Simulation summary

## rutile VO2 (space group P42/mnm), at 2.5 GPa
HSE12s results
remark: without LO-TO splitting
highest optical phonon frequency at Γ: 858 cm^-1
measured: VO2 (low-temperature phase, P21/c) at ambient pressure: highest zone-centre phonon = 710 cm⁻¹ (infrared-active, E perpendicular to a_m, infrared spectroscopy)

## SNF (space group P-421c), at 4 GPa
r²SCAN+D3(BJ) results
lattice parameter along the a axis: 8.736 Å
c-axis lattice parameter: 3.906 Å
density: 2.899 g/cm3
nearest-neighbor distance averaged over all atoms: 1.574 Å
shortest S nearest-neighbour distance: 1.545 Å
maximum first-shell bond length around sulfur: 1.645 Å
measured: SNF (tetragonal, P-421c) at ambient pressure: density = 2.326 g/cm³ (293 K); SNF (P-421c) at ambient pressure: a = 9.193, c = 4.299 Å (structure refinement)

## SrLaAgIn (space group F-43m)
r2SCAN results
density: 6.129 g/cm3
nearest-neighbor distance averaged over all atoms: 3.406 Å
lattice parameter along the a axis: 7.867 Å
mean distance between the indium site and the 8 closest atoms: 3.406 Å

## Hf₃Zn₂Ga (space group P-3m1)
r2SCAN results
ΔH_f: -0.28 eV/atom